Simulation summary

crystal & symmetry & case & theory & volume [Å³/atom] & experiment \\
\hline
cupric oxide & P4$_{2}$/mmc & biaxial ε$_{∥}$ = -1.5%, (001) plane & PBE & 11 & unstrained CuO (C2/c): volume = 10.13 Å³/atom (diffraction) \\
InGa$_{2}$N$_{3}$ & P6$_{3}$mc & - & PBE & 13 & - \\
Sc$_{2}$Hf$_{5}$ZrN$_{2}$ & Amm2 & biaxial ε$_{∥}$ = -1.5%, (100) plane & PBEsol & 18 & - \\
Fe$_{4}$Co & R$\bar{3}$m & - & EAM (force field) & 12 & - \\
chromium phosphide & Fm$\bar{3}$m & - & PBE & 15 & CrP (Pnma): volume = 12.47 Å³/atom (diffraction) \\
WS3 & P4/nmm & at 6 GPa & PBE+D3(BJ) & 24 & - \\
ordered In$_{0.25}$Ga$_{0.75}$As & P$\bar{4}$m2 & - & SCAN & 24 & - \\
Cs2SnI6 & Fm-3m & -0.75% biaxial strain in the (001) plane & PET-MAD-S 1.6 (machine-learned potential) & 45 & unstrained Cs2SnI6 (Fm-3m): volume = 43.67 Å³/atom (293 K, diffraction) \\
InCrO$_{3}$ & R3c & biaxial ε$_{∥}$ = -2%, (10$\bar{1}$0) plane & PBE & 11 & - \\
ordered InP$_{0.4}$As$_{0.6}$ & Imm2 & biaxial ε$_{∥}$ = +1.5%, (010) plane & GFN1-xTB (tight binding) & 28 & - \\
NbWS$_{4}$ & P$\bar{6}$m2 & biaxial ε$_{∥}$ = +1.5%, (0001) plane & GFN1-xTB (tight binding) & 17 & - \\
Ba$_{3}$ZrRu$_{2}$O$_{9}$ & P4/mmm & - & PBEsol & 13 & Ba3ZrRu2O9 (P63/mmc): volume = 13.76 Å³/atom (diffraction) \\
ZrMo$_{3}$N$_{4}$ & P$\bar{3}$m1 & P3m1-type order, 12% pairs of dissimilar atoms & r²SCAN & 10 & - \\
Co6ZnGeC2 & P4/mmm & -1.6% biaxial strain in the (001) plane & PET-OMAD-S (machine-learned potential) & 10 & - \\
AlVC$_{2}$ & P6$_{3}$mc & - & PET-OMat-S (machine-learned potential) & 12 & - \\
NbWO$_{5}$ & I4mm & - & PET-MAD-S 1.6 (machine-learned potential) & 18 & - \\
MoNbCo$_{4}$ & F$\bar{4}$3m & - & MACE-MPA-0 (machine-learned potential) & 12 & - \\
tetragonal perovskite SRO & I4/mcm & - & MACE-MPA-0 (machine-learned potential) & 13 & SrRuO3 (Pnma): volume = 12.08 Å³/atom (diffraction) \\
Rb$_{2}$KMnF$_{5}$ & P4/mbm & - & PBE+U & 21 & - \\
ordered Si$_{0.375}$Ge$_{0.625}$ & Pmm2 & - & r²SCAN & 22 & - \\
ordered Cd$_{0.25}$Zn$_{0.75}$Te & P$\bar{4}$3m & - & PET-MAD-S 1.6 (machine-learned potential) & 30 & - \\
C14 Laves phase TiFe$_{2}$ & P6$_{3}$/mmc & +2.4% axial strain in the [0001] direction & SevenNet-l3i5 (machine-learned potential) & 13 & unstrained TiFe2 (P63/mmc): volume = 13.00 Å³/atom (diffraction) \\
AuInAl & F$\bar{4}$3m & - & SevenNet-l3i5 (machine-learned potential) & 22 & - \\
Au4PbGeP4 & Amm2 & +0.75% biaxial strain in the (010) plane & PET-OMat-S (machine-learned potential) & 21 & - \\
CoNi$_{2}$Cu$_{2}$ & R$\bar{3}$m & biaxial ε$_{∥}$ = -0.5%, (10$\bar{1}$0) plane & EAM (force field) & 11 & - \\
ordered Si$_{0.125}$Ge$_{0.875}$ & P3m1 & - & LDA & 22 & - \\
Ta3W3N4 & P4mm & +1.5% uniaxial strain along [001] & r²SCAN & 12 & - \\
Ge3Si3N8 & Imm2 & - & PBE & 9 & - \\
In2Al2As2SbP & P1 & P1 order with 67% unlike pairs & MACE-MPA-0 (machine-learned potential) & 27 & - \\
β-silicon nitride & - & biaxial ε$_{∥}$ = +1%, (0001) plane & GFN1-xTB (tight binding) & 11 & unstrained Si3N4 (P63/m): volume = 10.39 Å³/atom (150 K, diffraction) \\
ZrPtS$_{4}$ & P2/m & - & PET-OMAD-S+D3(BJ) (machine-learned potential) & 18 & - \\
Sr$_{2}$TiRuO$_{6}$ & I4/m & - & PBE & 12 & - \\